EuC2 (I4/mmm): calculated and measured properties

### Net moment
| source | value | notes |
|---|---|---|
| DFT (r2SCAN) | 0 μB/atom | calculated |
| expt. | 2.333 μB | saturation moment per atom, magnetization |